Formula	Symmetry	Method	Result	experiment
AsI<sub>5</sub>La<sub>2</sub>Li<sub>2</sub>	Cmmm, No. 65	r²SCAN+rVV10	energy of formation -1.43 eV per atom	-
CRe<sub>3</sub>U	Pm-3m, No. 221	r2SCAN meta-GGA	mean ε2 of the transitions between bands from 800 to 2500 nm 41.7; mean absorption of a small sphere in water from 700 to 1350 nm 3.0 μm² per μm³; mean absorption of a small sphere in water from 400 to 700 nm 8.5 μm² per μm³	-
lithium aluminium oxide	P3m1, No. 156	r2SCAN meta-GGA	energy of formation -2.91 eV per atom	LiAlO2 (P41212): formation enthalpy = -1190 kJ/mol (298 K, Kubaschewski's thermochemical tables)
C<sub>8</sub>La	P6/mmm, No. 191	PBEsol, Reuss's bound at 300 K	Reuss bulk modulus at 300 K by PBEsol 143 GPa	-
Cl<sub>3</sub>Cs<sub>3</sub>I<sub>6</sub>Sb<sub>2</sub>	P3m1, No. 156	HSE06 hybrid DFT	calculated band gap 2.27 eV	-
Ti2O3(TeO3)	P31m	r2SCAN meta-GGA	net moment 0.00 μB per atom	-
Ga4AlSbP4	Cm	HSE06 hybrid DFT	net moment 0.00 μB per atom	-
CaPb2Po3	P-3m1	r²SCAN+rVV10	energy of formation -0.74 eV per atom	-
CuScSn	F-43m, No. 216	r2SCAN meta-GGA	energy of formation -0.60 eV per atom	-
NbRu<sub>2</sub>Ti	R-3m, No. 166	DFT (PBEsol)	net moment 0.00 μB per atom	-
lead bismuth oxybromide	Cmcm, No. 63	HSE06 hybrid DFT	calculated band gap 2.96 eV	PbBiO2Br (anti-ThCr2Si2 type): band gap = 2.47 eV
AgCaO2	Cmme	r²SCAN+rVV10	density 5.71 g/cm³; energy above competing phases -6 meV/atom; cohesive energy 4.55 eV/atom; states at Fermi level 0.19 per eV per atom	-
BCLuPd	P4/nmm, No. 129	a learned potential, quasi-harmonic to first order, on a structure that the potential relaxed and DFT didn't	thermal expansion along c at 300 K by a learned potential 4.6 10⁻⁶/K	-
Al<sub>2</sub>InKO<sub>4</sub>	P2<sub>1</sub>3, No. 198	r2SCAN meta-GGA	net moment 0.00 μB per atom	-
CdLiSb	F-43m, No. 216	DFT (PBEsol)	energy of formation -0.37 eV per atom	-
Al<sub>2</sub>Pt<sub>3</sub>Sr	P6/mmm, No. 191	DFT (PBEsol)	phonon-limited resistivity at 300 K along the best direction 4.82 μΩ cm; ratio of the highest to the lowest resistivity by direction 5.48; phonon-limited resistivity at 77 K by Ziman's formula 2.03 μΩ cm; rise of the phonon-limited resistivity with temperature at 300 K 0.36 % per K; Drude lifetime of the electrons at 300 K 15.3 fs; plasma energy in PBEsol 5.49 eV	-
Mg<sub>2</sub>RhSr<sub>2</sub>	P2<sub>1</sub>/m, No. 11	r²SCAN, from the optical spectrum	plasma energy of the free electrons 2.98 eV	-
RuSnTi<sub>2</sub>	Fm-3m, No. 225	DFT (PBE)	net moment 0.00 μB per atom	-
CaIr<sub>2</sub>Si<sub>2</sub>	I4/mmm, No. 139	r²SCAN with the coupling to phonons	Sommerfeld coefficient γ in r2SCAN 3.60 mJ/(mol K²)	-
sodium azide	I4/mcm, No. 140	r2SCAN meta-GGA	strongest infrared line 2149 cm⁻¹; strength of the strongest infrared line 1456 km/mol per formula unit; strength per volume of all the infrared lines 35.18 km/mol per Å³; share of the strongest infrared line in the strength of all 82 %; highest vibration at Γ, without the longitudinal shift 2149 cm⁻¹	-
ordered Hf<sub>0.5</sub>Zr<sub>0.5</sub>	P-6m2, No. 187	r2SCAN meta-GGA	density 9.77 g/cm³; energy above competing phases 31 meV/atom; cohesive energy 6.02 eV/atom; states at Fermi level 0.68 per eV per atom	-
Na<sub>2</sub>NiP<sub>2</sub>	Cmcm, No. 63	r2SCAN meta-GGA	density 2.88 g/cm³; energy above competing phases 16 meV/atom; cohesive energy 3.24 eV/atom	-
CsAgCdS2	Cmme	r2SCAN meta-GGA	electronic permittivity by r2SCAN 4.68	-
caesium tellurite	P-3m1, No. 164	r2SCAN meta-GGA	volume 26.8 Å³ per atom	-
Ba<sub>2</sub>Cl<sub>2</sub>Se	P-3m1, No. 164	r²SCAN+rVV10	static permittivity 8.7	-
CSe<sub>2</sub>Ta<sub>2</sub>	P-3m1, No. 164	r2SCAN meta-GGA	share of sunlight that a flat surface absorbs 52 %; plasmonic quality −ε1/ε2 at 633 nm 0.00; reflectance at 633 nm 44 %; transmittance of daylight through a film 10 nm thick 49 %	-
H<sub>2</sub>LiPt	P4/mmm, No. 123	r2SCAN meta-GGA	energy of formation -0.43 eV per atom	-
2H-TaTe2	P63/mmc	r2SCAN meta-GGA	largest atomic moment 0.49 μB; magnetisation 0.00 T; lead of parallel spins over the best other order -12.4 meV per magnetic atom	-
Al<sub>2</sub>GaSi<sub>7</sub>Y<sub>5</sub>	P-6m2, No. 187	r2SCAN meta-GGA	energy above competing phases 56 meV/atom; states at Fermi level 0.42 per eV per atom	-
AsMn<sub>2</sub>SeTl	I4mm, No. 107	r2SCAN meta-GGA	net moment 0.00 μB per atom	-
ordered Rb<sub>0.5</sub>Na<sub>0.5</sub>CuBr<sub>2</sub>	I222, No. 23	r2SCAN meta-GGA	volume 31.2 Å³ per atom	-
zinc-blende CuCl	F-43m	HSE06 hybrid DFT	net moment 0.00 μB per atom	-